Computed values

According to r2SCAN, BaMgSbF [P4/nmm] has a V/N of 26.1 A^3/atom.

According to r2SCAN, Ga2TiO5 [Cmcm] has a V/N of 11.1 A^3/atom.

According to r2SCAN, Pb2Zr3S8 [C2/m] has a V/N of 25.6 A^3/atom.

According to r2SCAN, Y4InS2 [Cmcm] has a V/N of 25.1 A^3/atom.

According to r2SCAN, Pb3CdSe4 [R-3m] has a V/N of 27.7 A^3/atom.

According to r2SCAN+U, MnGa2F6 [C2/c] has a V/N of 14.9 A^3/atom.

According to r2SCAN+rVV10, Ba2HfO4 [I4/mmm] has a V/N of 16.5 A^3/atom.

In the lab, CoSbS (Pbca) shows a volume of 16.90 Å³/atom (diffraction). At the r2SCAN+rVV10 level, paracostibite (cobalt antimony sulfide) shows a V/N of 16.6 A^3/atom.

According to r2SCAN, LuNiBC [P4/nmm] has a V/N of 11.3 A^3/atom.

Experiment gives PtTe2 (P-3m1) a volume of 24.43 Å³/atom (diffraction). At the rev-vdW-DF2 level, 1T-platinum ditelluride shows a V/N of 25.1 A^3/atom.

As measured, BaFe12O19 (P63/mmc) has a volume of 10.75 Å³/atom (diffraction). At the r2SCAN+U level, BaFe12O19 [P63/mmc] shows a V/N of 11.0 A^3/atom.

According to r2SCAN, Zr2TaRu5B2 [P4/mbm] has a V/N of 13.8 A^3/atom.